Relaxed structures from a DFT study of Sr on B's site in BN (F-43m)

They can include metastable forms and reference structures, such as a clean host or a free molecule. Learned potentials proposed many of the starting structures, and made any amorphous part.

A periodic cell (B139N140Sr, charge -1), relaxed in r2SCAN with forces of up to 0.30 eV/Å left:
280
Lattice="0 -10.829 -7.2194 10.829 7.2194 0 7.2194 0 10.829" pbc="T T T"
N 2.782 -8.053 -6.307
N 1.179 -9.65 -6.04
N 9.65 -4.786 -6.043
B 3.639 -9.01 -5.392
B 1.827 -7.19 -5.4
B 5.417 -7.222 -5.407
B 7.194 -5.432 -5.395
B 8.962 -3.673 -5.356
B 10.893 -1.741 -5.355
N 4.528 -8.116 -4.494
N 2.725 -6.301 -4.505
N 6.306 -6.327 -4.496
N 4.524 -4.511 -4.515
N 6.32 -2.705 -4.516
N 9.932 -2.714 -4.509
N 2.777 -9.917 -4.437
N 0.912 -8.047 -4.442
N 8.053 -4.521 -4.44
B 1.819 -9.002 -3.58
B 3.617 -7.212 -3.602
B 7.215 -7.228 -3.595
B 1.813 -5.412 -3.612
B 5.413 -5.414 -3.602
B 9.004 -5.434 -3.577
B 3.624 -3.615 -3.618
B 7.194 -3.611 -3.583
B 10.824 -3.607 -3.609
B 9.027 -1.806 -3.615
B 10.832 0.034 -3.582
N 2.714 -8.104 -2.691
N 6.319 -8.125 -2.696
N 4.515 -6.314 -2.704
N 8.112 -6.329 -2.685
N 2.724 -4.523 -2.717
N 6.305 -4.51 -2.691
N 9.92 -4.516 -2.698
N 4.533 -2.717 -2.719
N 8.118 -2.703 -2.701
N 11.727 -2.7 -2.704
N 6.321 -0.903 -2.711
N 9.922 -0.894 -2.702
N 8.119 0.901 -2.71
N 11.732 0.927 -2.689
B 3.608 -9.017 -1.802
B 5.415 -7.212 -1.806
B 3.617 -5.416 -1.804
B 7.214 -5.41 -1.801
B 10.826 -5.417 -1.802
B 1.825 -3.636 -1.822
B 5.418 -3.615 -1.8
B 9.022 -3.608 -1.804
B 12.624 -3.607 -1.812
B 3.642 -1.825 -1.824
B 7.221 -1.803 -1.804
B 10.824 -1.798 -1.807
B 5.417 -0.003 -1.807
B 9.02 0.003 -1.804
B 12.632 0.015 -1.797
B 7.218 1.802 -1.807
B 10.828 1.816 -1.798
N 1.177 -1.181 -1.179
N 4.502 -8.106 -0.913
N 8.124 -8.126 -0.899
N 2.704 -6.306 -0.9
N 6.319 -6.301 -0.914
N 9.926 -6.322 -0.898
N 4.528 -4.524 -0.9
N 8.122 -4.51 -0.9
N 11.727 -4.512 -0.903
N 2.779 -2.777 -0.911
N 6.319 -2.707 -0.9
N 9.924 -2.703 -0.902
N 13.513 -2.702 -0.921
N 4.521 -0.909 -0.906
N 8.119 -0.9 -0.899
N 11.723 -0.893 -0.904
N 6.316 0.898 -0.902
N 9.92 0.906 -0.9
N 8.115 2.699 -0.903
N 11.732 2.71 -0.901
N 9.932 4.507 -0.894
B 1.864 -1.867 -0.063
B 5.398 -9.005 -0.025
B 3.601 -7.205 -0.004
B 7.218 -7.194 -0.025
B 5.419 -5.411 -0.005
B 9.026 -5.414 0.001
B 12.631 -5.417 -0.001
B 3.636 -3.636 -0.001
B 7.22 -3.609 0.001
B 10.828 -3.607 -0.003
B 14.408 -3.605 -0.031
B 5.416 -1.807 0.002
B 9.022 -1.803 0
B 12.621 -1.797 -0.01
B 3.61 -0.005 0.002
B 7.216 -0.002 0.003
B 10.822 0.008 -0.001
B 5.407 1.794 0.004
B 9.017 1.805 0.003
B 12.63 1.814 0.002
B 7.189 3.578 0.005
B 10.825 3.612 0.004
B 8.962 5.353 0.064
N 6.309 -8.05 0.834
N 15.269 -2.696 0.83
N 4.5 -6.296 0.893
N 8.126 -6.311 0.899
N 11.73 -6.321 0.899
N 2.703 -4.509 0.905
N 6.319 -4.51 0.903
N 9.929 -4.509 0.9
N 13.528 -4.513 0.895
N 4.518 -2.71 0.907
N 8.122 -2.706 0.903
N 11.727 -2.703 0.898
N 2.709 -0.897 0.896
N 6.317 -0.905 0.907
N 9.923 -0.899 0.903
N 13.515 -0.885 0.889
N 4.514 0.897 0.91
N 8.117 0.898 0.907
N 11.721 0.91 0.902
N 6.298 2.684 0.908
N 9.916 2.701 0.91
N 8.049 4.439 0.914
N 11.718 4.511 0.897
B 7.157 -8.967 1.744
B 16.183 -3.547 1.743
B 5.396 -7.188 1.785
B 9.023 -7.225 1.808
B 7.221 -5.414 1.803
B 10.832 -5.414 1.8
B 5.415 -3.608 1.807
B 9.026 -3.61 1.803
B 12.634 -3.607 1.798
B 3.603 -1.802 1.804
B 7.219 -1.807 1.807
B 10.828 -1.802 1.802
B 14.408 -1.783 1.782
B 5.412 -0.005 1.812
B 9.021 -0.001 1.808
B 12.621 0.013 1.801
B 7.209 1.792 1.813
B 10.821 1.808 1.809
B 14.427 1.817 1.804
B 9.001 3.578 1.827
B 12.623 3.618 1.803
B 1.864 0.064 1.869
B 10.76 5.354 1.867
N 6.043 -9.655 2.432
N 8.115 -8.12 2.713
N 6.313 -6.308 2.701
N 9.935 -6.312 2.703
N 4.508 -4.508 2.707
N 8.126 -4.512 2.705
N 11.735 -4.51 2.701
N 15.336 -4.504 2.713
N 6.32 -2.71 2.71
N 9.929 -2.707 2.704
N 13.53 -2.7 2.697
N 4.517 -0.907 2.716
N 8.122 -0.906 2.71
N 11.728 -0.898 2.703
N 15.271 -0.828 2.693
N 6.315 0.893 2.718
N 9.923 0.899 2.712
N 13.514 0.926 2.705
N 8.108 2.685 2.725
N 11.723 2.708 2.714
N 13.529 4.516 2.707
N 11.719 6.325 2.714
N 9.912 4.441 2.782
B 16.183 -1.743 3.541
Sr 7.217 -10.828 3.608
B 7.222 -7.219 3.605
B 10.863 -7.192 3.613
B 5.412 -5.412 3.607
B 9.031 -5.417 3.604
B 12.646 -5.408 3.608
B 7.222 -3.613 3.608
B 10.837 -3.61 3.603
B 14.441 -3.606 3.606
B 5.415 -1.81 3.612
B 9.027 -1.808 3.609
B 12.638 -1.801 3.602
B 3.637 0.003 3.644
B 7.219 -0.007 3.618
B 10.829 0 3.61
B 14.41 0.032 3.599
B 5.422 1.802 3.626
B 9.02 1.792 3.623
B 12.623 1.813 3.608
B 10.819 3.581 3.642
B 14.433 3.613 3.608
B 12.626 5.418 3.608
B 9.088 -8.965 3.674
N 8.129 -6.314 4.507
N 11.756 -6.3 4.513
N 6.317 -4.513 4.507
N 9.937 -4.514 4.503
N 13.539 -4.511 4.513
N 4.509 -2.71 4.511
N 8.127 -2.713 4.508
N 11.739 -2.708 4.502
N 15.339 -2.712 4.499
N 6.319 -0.909 4.516
N 9.931 -0.907 4.509
N 13.536 -0.896 4.504
N 17.154 -0.896 4.5
N 4.53 0.903 4.537
N 8.121 0.892 4.52
N 11.731 0.902 4.512
N 15.336 0.912 4.51
N 9.924 2.684 4.536
N 13.532 2.711 4.512
N 11.729 4.507 4.521
N 13.536 6.314 4.519
B 7.223 -5.422 5.404
B 10.845 -5.407 5.412
B 5.413 -3.611 5.412
B 9.033 -3.62 5.402
B 12.644 -3.608 5.41
B 7.222 -1.812 5.415
B 10.843 -1.809 5.401
B 14.447 -1.806 5.403
B 5.421 -0.002 5.426
B 9.028 -0.008 5.418
B 12.642 -0.002 5.404
B 16.247 -0.001 5.407
B 7.221 1.8 5.424
B 10.827 1.794 5.423
B 14.438 1.809 5.413
B 9.023 3.597 5.427
B 12.633 3.609 5.418
B 14.436 5.411 5.416
N 8.127 -4.532 6.294
N 6.316 -2.715 6.308
N 9.945 -2.721 6.295
N 8.129 -0.913 6.311
N 11.755 -0.905 6.295
N 15.345 -0.903 6.31
N 6.319 0.903 6.32
N 9.933 0.894 6.317
N 13.54 0.902 6.313
N 17.144 0.909 6.317
N 11.731 2.703 6.321
N 15.338 2.71 6.316
N 13.535 4.509 6.32
N 15.338 6.313 6.313
B 7.225 -3.641 7.188
B 9.047 -1.828 7.188
B 12.646 -1.806 7.208
B 7.223 -0.005 7.222
B 10.861 -0.011 7.191
B 14.442 -0.002 7.214
B 9.023 1.793 7.228
B 12.637 1.803 7.219
B 16.24 1.806 7.217
B 10.827 3.603 7.223
B 14.441 3.612 7.222
B 16.247 5.416 7.223
N 8.134 -2.781 8.049
N 6.325 -0.897 8.117
N 10.002 -0.918 8.051
N 8.117 0.889 8.12
N 11.741 0.899 8.117
N 9.926 2.699 8.126
N 13.539 2.706 8.119
N 17.142 2.703 8.118
N 15.343 4.514 8.124
B 7.283 -1.868 8.962
B 9.087 -0.069 8.963
B 10.828 1.796 9.028
B 12.635 3.607 9.021
B 16.245 3.613 9.028
B 14.442 5.418 9.026
N 9.933 0.889 9.935
N 11.738 2.706 9.925
N 13.532 4.508 9.923

A periodic cell (B139N140Sr, charge +1, atomic moments summing to 1.8 μB), relaxed in r2SCAN with forces of up to 0.15 eV/Å left:
280
Lattice="0 -10.829 -7.2194 10.829 7.2194 0 7.2194 0 10.829" pbc="T T T"
Sr 10.839 -3.617 -7.08
N 2.776 -8.055 -6.301
N 1.216 -9.612 -6.02
N 9.609 -4.826 -6.02
B 3.651 -9.005 -5.392
B 1.828 -7.177 -5.397
B 5.416 -7.22 -5.408
B 7.179 -5.434 -5.394
B 8.933 -3.639 -5.335
B 10.864 -1.712 -5.335
N 4.527 -8.113 -4.495
N 2.722 -6.3 -4.503
N 6.304 -6.325 -4.496
N 4.519 -4.508 -4.512
N 6.319 -2.704 -4.512
N 9.934 -2.715 -4.514
N 2.772 -9.911 -4.442
N 0.918 -8.053 -4.445
N 8.058 -4.526 -4.445
B 1.822 -9.001 -3.567
B 3.617 -7.21 -3.598
B 7.214 -7.228 -3.595
B 1.808 -5.408 -3.607
B 5.408 -5.411 -3.6
B 9.004 -5.434 -3.564
B 3.617 -3.611 -3.614
B 7.187 -3.603 -3.576
B 10.826 -3.607 -3.596
B 9.017 -1.796 -3.602
B 10.823 0.036 -3.576
N 2.713 -8.107 -2.689
N 6.319 -8.123 -2.697
N 4.513 -6.312 -2.701
N 8.113 -6.326 -2.687
N 2.716 -4.518 -2.711
N 6.304 -4.51 -2.691
N 9.922 -4.514 -2.701
N 4.525 -2.712 -2.714
N 8.118 -2.703 -2.701
N 11.729 -2.702 -2.704
N 6.318 -0.901 -2.708
N 9.921 -0.896 -2.702
N 8.118 0.901 -2.708
N 11.73 0.922 -2.689
B 3.61 -9.02 -1.798
B 5.415 -7.214 -1.803
B 3.612 -5.414 -1.8
B 7.214 -5.409 -1.795
B 10.829 -5.418 -1.798
B 1.815 -3.631 -1.819
B 5.414 -3.609 -1.796
B 9.021 -3.606 -1.798
B 12.628 -3.61 -1.805
B 3.636 -1.815 -1.821
B 7.216 -1.8 -1.798
B 10.823 -1.799 -1.8
B 5.416 0 -1.806
B 9.016 0.004 -1.799
B 12.631 0.013 -1.791
B 7.215 1.8 -1.808
B 10.823 1.813 -1.796
N 1.128 -1.131 -1.163
N 4.505 -8.11 -0.908
N 8.125 -8.123 -0.901
N 2.704 -6.308 -0.896
N 6.316 -6.303 -0.91
N 9.928 -6.319 -0.9
N 4.521 -4.518 -0.899
N 8.121 -4.508 -0.899
N 11.728 -4.512 -0.904
N 2.756 -2.754 -0.91
N 6.316 -2.705 -0.897
N 9.924 -2.704 -0.901
N 13.519 -2.705 -0.916
N 4.513 -0.904 -0.902
N 8.118 -0.9 -0.898
N 11.724 -0.896 -0.902
N 6.314 0.899 -0.901
N 9.921 0.905 -0.898
N 8.113 2.699 -0.903
N 11.728 2.712 -0.897
N 9.924 4.51 -0.896
B 5.402 -9.009 -0.023
B 3.603 -7.21 0
B 7.221 -7.195 -0.021
B 5.418 -5.41 0.001
B 9.028 -5.411 0.001
B 12.631 -5.418 -0.002
B 3.629 -3.629 0.004
B 7.22 -3.606 0.005
B 10.828 -3.608 -0.001
B 14.413 -3.61 -0.026
B 1.855 -1.856 -0.049
B 5.415 -1.805 0.005
B 9.022 -1.803 0.003
B 12.623 -1.801 -0.005
B 3.618 0.003 0.001
B 7.215 -0.002 0.004
B 10.823 0.004 0.004
B 5.411 1.798 0
B 9.016 1.8 0.003
B 12.629 1.809 0.006
B 7.186 3.576 -0.004
B 10.82 3.603 0.002
B 8.939 5.332 0.016
N 6.313 -8.064 0.848
N 15.284 -2.701 0.844
N 4.504 -6.302 0.898
N 8.127 -6.311 0.9
N 11.731 -6.319 0.899
N 2.703 -4.508 0.907
N 6.319 -4.51 0.905
N 9.929 -4.509 0.9
N 13.53 -4.515 0.896
N 4.513 -2.708 0.908
N 8.122 -2.706 0.905
N 11.729 -2.705 0.9
N 2.703 -0.89 0.899
N 6.315 -0.904 0.907
N 9.924 -0.901 0.904
N 13.521 -0.892 0.894
N 4.513 0.902 0.91
N 8.117 0.898 0.907
N 11.724 0.908 0.905
N 6.301 2.69 0.908
N 9.917 2.702 0.91
N 8.054 4.445 0.92
N 11.714 4.516 0.9
B 7.185 -8.976 1.738
B 16.193 -3.575 1.736
B 5.404 -7.193 1.788
B 9.031 -7.215 1.798
B 7.223 -5.411 1.804
B 10.833 -5.411 1.799
B 5.417 -3.61 1.81
B 9.027 -3.609 1.804
B 12.632 -3.609 1.799
B 3.613 -1.809 1.811
B 7.22 -1.807 1.808
B 10.828 -1.803 1.804
B 14.413 -1.793 1.785
B 5.416 -0.005 1.812
B 9.022 -0.003 1.809
B 12.625 0.007 1.804
B 7.21 1.79 1.812
B 10.824 1.801 1.811
B 14.433 1.812 1.807
B 8.999 3.565 1.828
B 12.633 3.608 1.811
B 1.894 0.036 1.887
B 10.794 5.324 1.888
N 6.095 -9.706 2.45
N 8.123 -8.121 2.712
N 6.318 -6.314 2.705
N 9.935 -6.311 2.702
N 4.51 -4.511 2.709
N 8.126 -4.512 2.706
N 11.735 -4.51 2.704
N 15.339 -4.512 2.711
N 6.319 -2.71 2.71
N 9.929 -2.708 2.705
N 13.536 -2.706 2.702
N 4.515 -0.906 2.715
N 8.121 -0.906 2.71
N 11.731 -0.901 2.706
N 15.293 -0.851 2.694
N 6.314 0.895 2.716
N 9.924 0.899 2.712
N 13.524 0.916 2.706
N 8.109 2.686 2.724
N 11.728 2.706 2.713
N 13.531 4.514 2.708
N 11.72 6.326 2.707
N 9.907 4.448 2.776
B 9.107 -8.942 3.629
B 7.226 -7.211 3.605
B 10.863 -7.188 3.604
B 5.414 -5.413 3.609
B 9.031 -5.411 3.604
B 12.639 -5.409 3.606
B 7.222 -3.613 3.609
B 10.834 -3.608 3.605
B 14.432 -3.612 3.605
B 5.418 -1.812 3.614
B 9.027 -1.808 3.609
B 12.635 -1.803 3.605
B 16.193 -1.753 3.552
B 3.641 -0.005 3.646
B 7.22 -0.007 3.616
B 10.83 -0.002 3.611
B 14.418 0.022 3.605
B 5.424 1.803 3.624
B 9.022 1.79 3.623
B 12.631 1.806 3.612
B 10.83 3.576 3.645
B 14.439 3.608 3.612
B 12.637 5.407 3.619
N 8.129 -6.315 4.511
N 11.749 -6.301 4.514
N 6.317 -4.515 4.509
N 9.934 -4.513 4.507
N 13.537 -4.513 4.515
N 4.51 -2.712 4.512
N 8.125 -2.712 4.509
N 11.738 -2.708 4.507
N 15.346 -2.719 4.503
N 6.319 -0.908 4.516
N 9.93 -0.906 4.511
N 13.539 -0.901 4.508
N 17.16 -0.905 4.504
N 4.527 0.903 4.532
N 8.121 0.894 4.519
N 11.734 0.901 4.512
N 15.34 0.905 4.511
N 9.925 2.689 4.531
N 13.535 2.708 4.513
N 11.731 4.507 4.519
N 13.536 6.313 4.517
B 7.22 -5.417 5.408
B 10.84 -5.403 5.414
B 5.413 -3.614 5.411
B 9.029 -3.616 5.404
B 12.636 -3.606 5.414
B 7.222 -1.812 5.412
B 10.838 -1.807 5.405
B 14.438 -1.8 5.413
B 5.422 -0.004 5.424
B 9.029 -0.007 5.415
B 12.64 -0.001 5.409
B 16.241 0.004 5.414
B 7.223 1.802 5.421
B 10.832 1.795 5.421
B 14.439 1.806 5.415
B 9.025 3.601 5.427
B 12.637 3.606 5.42
B 14.439 5.407 5.417
N 8.124 -4.527 6.302
N 6.314 -2.715 6.309
N 9.939 -2.717 6.302
N 8.127 -0.91 6.313
N 11.748 -0.904 6.302
N 15.344 -0.904 6.313
N 6.319 0.903 6.319
N 9.932 0.898 6.315
N 13.54 0.901 6.315
N 17.143 0.906 6.318
N 11.733 2.704 6.319
N 15.339 2.707 6.316
N 13.536 4.508 6.319
N 15.337 6.312 6.312
B 7.218 -3.636 7.193
B 9.041 -1.822 7.19
B 12.64 -1.801 7.214
B 7.222 -0.004 7.212
B 10.856 -0.003 7.194
B 14.437 0.001 7.219
B 9.028 1.802 7.216
B 12.638 1.804 7.218
B 16.236 1.806 7.219
B 10.831 3.607 7.219
B 14.438 3.608 7.218
B 16.242 5.409 7.213
N 8.128 -2.766 8.065
N 6.32 -0.902 8.111
N 9.986 -0.912 8.066
N 8.121 0.896 8.114
N 11.738 0.902 8.118
N 9.928 2.704 8.122
N 13.537 2.706 8.119
N 17.141 2.704 8.12
N 15.341 4.511 8.121
B 7.252 -1.857 8.955
B 9.076 -0.036 8.955
B 10.835 1.807 9.018
B 12.634 3.608 9.017
B 16.235 3.603 9.019
B 14.433 5.41 9.016
N 9.929 0.9 9.933
N 11.736 2.709 9.923
N 13.532 4.508 9.922

A periodic cell (B139N140Sr, atomic moments summing to 0.9 μB), relaxed in r2SCAN with forces of up to 0.16 eV/Å left:
280
Lattice="0 -10.829 -7.2194 10.829 7.2194 0 7.2194 0 10.829" pbc="T T T"
Sr 10.842 -3.598 -7.01
N 2.792 -8.04 -6.306
N 9.602 -4.834 -6.052
N 1.237 -9.592 -6.034
B 3.652 -8.999 -5.393
B 1.836 -7.175 -5.398
B 5.417 -7.22 -5.407
B 7.182 -5.439 -5.396
B 8.931 -3.663 -5.35
B 10.882 -1.705 -5.342
N 4.529 -8.112 -4.492
N 2.725 -6.297 -4.5
N 6.303 -6.326 -4.494
N 4.521 -4.508 -4.51
N 6.319 -2.705 -4.512
N 9.938 -2.717 -4.52
N 2.777 -9.909 -4.438
N 0.921 -8.047 -4.442
N 8.055 -4.527 -4.444
B 1.824 -8.999 -3.568
B 3.618 -7.209 -3.596
B 7.213 -7.229 -3.594
B 1.811 -5.406 -3.606
B 5.41 -5.412 -3.598
B 9.002 -5.435 -3.57
B 3.618 -3.61 -3.612
B 7.19 -3.608 -3.579
B 10.827 -3.607 -3.603
B 9.022 -1.801 -3.611
B 10.828 0.037 -3.577
N 2.715 -8.105 -2.686
N 6.319 -8.124 -2.695
N 4.514 -6.313 -2.699
N 8.112 -6.327 -2.686
N 2.718 -4.517 -2.709
N 6.305 -4.51 -2.689
N 9.922 -4.514 -2.702
N 4.526 -2.713 -2.713
N 8.12 -2.703 -2.703
N 11.73 -2.7 -2.704
N 6.319 -0.902 -2.709
N 9.923 -0.896 -2.703
N 8.118 0.9 -2.71
N 11.732 0.924 -2.688
B 3.612 -9.019 -1.795
B 5.415 -7.214 -1.8
B 3.613 -5.413 -1.799
B 7.213 -5.411 -1.795
B 10.827 -5.417 -1.801
B 1.815 -3.627 -1.816
B 5.414 -3.61 -1.796
B 9.022 -3.606 -1.801
B 12.628 -3.609 -1.807
B 3.631 -1.816 -1.818
B 7.218 -1.801 -1.801
B 10.824 -1.798 -1.802
B 5.415 -0.001 -1.806
B 9.017 0.003 -1.802
B 12.632 0.015 -1.791
B 7.215 1.8 -1.808
B 10.825 1.815 -1.796
N 1.112 -1.12 -1.135
N 4.506 -8.11 -0.906
N 8.125 -8.124 -0.898
N 2.704 -6.307 -0.895
N 6.317 -6.304 -0.907
N 9.928 -6.319 -0.9
N 4.522 -4.519 -0.897
N 8.122 -4.508 -0.9
N 11.728 -4.512 -0.904
N 2.759 -2.758 -0.905
N 6.317 -2.705 -0.898
N 9.925 -2.703 -0.902
N 13.519 -2.704 -0.916
N 4.515 -0.905 -0.902
N 8.119 -0.9 -0.899
N 11.725 -0.895 -0.902
N 6.314 0.898 -0.902
N 9.92 0.903 -0.899
N 8.111 2.695 -0.905
N 11.728 2.71 -0.897
N 9.919 4.502 -0.896
B 1.847 -1.853 -0.063
B 5.404 -9.011 -0.016
B 3.604 -7.209 0.001
B 7.219 -7.199 -0.017
B 5.417 -5.41 0.001
B 9.027 -5.412 0.001
B 12.632 -5.417 -0.002
B 3.628 -3.628 0.002
B 7.22 -3.607 0.004
B 10.828 -3.607 -0.002
B 14.416 -3.607 -0.022
B 5.415 -1.805 0.004
B 9.022 -1.803 0.002
B 12.624 -1.8 -0.005
B 3.615 0.004 0.001
B 7.215 -0.002 0.004
B 10.823 0.005 0.003
B 5.409 1.797 0.002
B 9.014 1.8 0.002
B 12.629 1.812 0.006
B 7.181 3.571 -0.001
B 10.817 3.605 0.001
B 8.933 5.324 0.024
N 15.284 -2.702 0.846
N 6.314 -8.066 0.852
N 4.504 -6.302 0.899
N 8.127 -6.31 0.9
N 11.731 -6.319 0.897
N 2.702 -4.508 0.907
N 6.319 -4.509 0.905
N 9.93 -4.509 0.9
N 13.528 -4.514 0.895
N 4.514 -2.707 0.908
N 8.122 -2.706 0.905
N 11.729 -2.704 0.899
N 2.706 -0.887 0.899
N 6.316 -0.904 0.908
N 9.923 -0.9 0.904
N 13.521 -0.891 0.895
N 4.515 0.902 0.911
N 8.116 0.897 0.908
N 11.723 0.908 0.905
N 6.297 2.684 0.908
N 9.914 2.699 0.91
N 8.04 4.43 0.913
N 11.71 4.511 0.9
B 7.175 -8.989 1.753
B 5.404 -7.196 1.79
B 9.029 -7.217 1.802
B 7.223 -5.412 1.805
B 10.834 -5.411 1.799
B 5.416 -3.609 1.809
B 9.027 -3.608 1.804
B 12.634 -3.609 1.799
B 16.202 -3.568 1.751
B 3.608 -1.804 1.808
B 7.22 -1.807 1.809
B 10.828 -1.803 1.804
B 14.416 -1.792 1.787
B 5.415 -0.005 1.813
B 9.021 -0.003 1.81
B 12.625 0.008 1.804
B 7.208 1.789 1.813
B 10.822 1.803 1.811
B 14.431 1.813 1.807
B 8.993 3.566 1.825
B 12.627 3.612 1.807
B 1.901 0.052 1.881
B 10.771 5.321 1.872
N 6.101 -9.717 2.473
N 8.128 -8.116 2.713
N 6.319 -6.312 2.704
N 9.938 -6.308 2.702
N 4.51 -4.51 2.709
N 8.127 -4.511 2.706
N 11.735 -4.509 2.703
N 15.332 -4.516 2.711
N 6.319 -2.709 2.711
N 9.93 -2.708 2.706
N 13.534 -2.705 2.701
N 4.516 -0.906 2.716
N 8.121 -0.906 2.712
N 11.73 -0.901 2.706
N 15.29 -0.848 2.697
N 6.314 0.894 2.719
N 9.923 0.898 2.713
N 13.522 0.918 2.706
N 8.107 2.684 2.726
N 11.725 2.705 2.714
N 13.529 4.515 2.706
N 11.716 6.33 2.702
N 9.905 4.445 2.777
B 16.197 -1.76 3.541
B 9.12 -8.931 3.635
B 7.23 -7.212 3.605
B 10.871 -7.182 3.607
B 5.415 -5.413 3.608
B 9.034 -5.411 3.605
B 12.643 -5.408 3.607
B 7.223 -3.612 3.61
B 10.836 -3.608 3.606
B 14.435 -3.615 3.604
B 5.417 -1.811 3.615
B 9.028 -1.808 3.611
B 12.637 -1.803 3.605
B 3.642 -0.002 3.647
B 7.22 -0.007 3.619
B 10.829 -0.002 3.612
B 14.418 0.021 3.603
B 5.424 1.803 3.627
B 9.02 1.789 3.624
B 12.629 1.807 3.611
B 10.823 3.577 3.643
B 14.437 3.61 3.61
B 12.632 5.412 3.611
N 8.133 -6.311 4.511
N 11.755 -6.296 4.515
N 6.318 -4.514 4.509
N 9.936 -4.511 4.507
N 13.537 -4.514 4.515
N 4.51 -2.711 4.512
N 8.126 -2.712 4.51
N 11.739 -2.707 4.508
N 15.341 -2.722 4.502
N 6.319 -0.908 4.517
N 9.93 -0.906 4.512
N 13.538 -0.901 4.508
N 17.165 -0.9 4.503
N 4.529 0.903 4.535
N 8.121 0.893 4.521
N 11.732 0.9 4.512
N 15.34 0.906 4.51
N 9.924 2.688 4.533
N 13.535 2.709 4.512
N 11.729 4.508 4.517
N 13.535 6.314 4.516
B 7.223 -5.417 5.409
B 10.844 -5.401 5.416
B 5.414 -3.613 5.413
B 9.031 -3.615 5.407
B 12.639 -3.607 5.414
B 7.223 -1.811 5.416
B 10.838 -1.808 5.407
B 14.442 -1.805 5.408
B 5.423 -0.003 5.428
B 9.028 -0.008 5.419
B 12.64 -0.002 5.409
B 16.245 0.002 5.41
B 7.222 1.801 5.425
B 10.829 1.794 5.423
B 14.439 1.806 5.414
B 9.023 3.599 5.428
B 12.635 3.607 5.418
B 14.438 5.409 5.417
N 8.126 -4.526 6.302
N 6.315 -2.715 6.31
N 9.939 -2.717 6.304
N 8.127 -0.91 6.315
N 11.749 -0.905 6.302
N 15.345 -0.905 6.31
N 6.319 0.902 6.322
N 9.932 0.896 6.317
N 13.54 0.901 6.314
N 17.145 0.907 6.317
N 11.732 2.704 6.319
N 15.339 2.707 6.315
N 13.535 4.508 6.317
N 15.337 6.312 6.313
B 7.222 -3.632 7.197
B 9.039 -1.822 7.199
B 12.641 -1.804 7.214
B 7.222 -0.005 7.222
B 10.852 -0.008 7.198
B 14.44 -0.001 7.216
B 9.024 1.797 7.224
B 12.637 1.803 7.217
B 16.239 1.806 7.218
B 10.829 3.606 7.221
B 14.44 3.609 7.219
B 16.245 5.413 7.219
N 8.126 -2.765 8.067
N 6.319 -0.903 8.114
N 9.984 -0.911 8.07
N 8.121 0.895 8.118
N 11.739 0.901 8.117
N 9.928 2.704 8.123
N 13.537 2.705 8.117
N 17.141 2.702 8.119
N 15.34 4.511 8.121
B 7.261 -1.847 8.972
B 9.063 -0.05 8.972
B 10.833 1.803 9.021
B 12.635 3.608 9.018
B 16.239 3.605 9.022
B 14.435 5.413 9.019
N 9.934 0.902 9.935
N 11.739 2.709 9.922
N 13.53 4.506 9.921
